Simulation summary

vdW-DF-cx run on Ru2Co (P-3m1, no. 164) finished: DOS near E_F (about ±0.2 eV) = 1.462 states/eV per atom, average band velocity magnitude at E_F = 3.773 10⁵ m/s, spin polarization near E_F = -2.78 %, largest on-site spin moment = 1.041 Bohr magnetons
r2SCAN+rVV10 run on InS, sheet, cell parameters taken from InSe finished: valence band maximum below the vacuum level = 5.91 eV
RPBE run on Re2MoO9 (P4/mmm, no. 123) finished: cell volume per atom = 13.8 A^3/atom
DFT-HSE06 run on wurtzite AlN (P63mc), +2% biaxial strain in the (0001) plane, other dimensions held finished: theoretical VBM–CBM gap = 4.91 eV; vs lab value: unstrained AlN (wurtzite, P63mc): band gap 6.2 eV (300 K, direct)
DFT-PBEsol run on CdCl2, sheet, isotropic in-plane strain of +0.8% finished: elastic strain energy = 0.310 meV/atom, average in-plane stress σ_2D (+ tensile, − compressive) = 0.320 N/m
HSE06@PBE run on GaAlSb2 (P-4m2), at 2 GPa finished: theoretical E_g^dir = 1.146 eV
PBE+D3 run on lithium niobate-type ZnGeO3, +2% equibiaxial strain in (0001) finished: elastic strain energy = 10.20 meV/atom, avg. in-plane stress (+ = tension) = 7.950 GPa
DFT-r2SCAN run on Ca2H3PO6 (P-62m, no. 189) (remark: without LO-TO splitting) finished: ω_max(Γ) = 3870 1/cm
DFT (LDA) run on rock-salt PbSe (Fm-3m, no. 225) finished: cell volume per atom = 27.0 A^3/atom; vs lab value: volume 28.67 Å³/atom (298 K, diffraction)
DFT-PBEsol run on TiAu (Pm-3m, no. 221), cell parameters taken from TiFe finished: DOS near E_F (about ±0.2 eV) = 1.260 states/eV per atom, average band velocity magnitude at E_F = 4.004 10⁵ m/s, elastic tensor component C11 = 443.4 GPa, elastic tensor component C12 = 562.5 GPa, elastic tensor component C44 = 156.3 GPa, largest on-site spin moment = 0.000 Bohr magnetons; vs lab value: TiAu (Pmma): ordered moment 0.15 μB (for Ti, at 2 K, by neutron diffraction, on a polycrystal)
DFT-PBEsol run on SnGe (P63mc) (remark: doubtful) finished: DOS near E_F (about ±0.2 eV) = 0.028 states/eV per atom
PBE+D3(BJ) run on Sn2HfS6 (P-3m1) finished: E_f = -0.92 eV per atom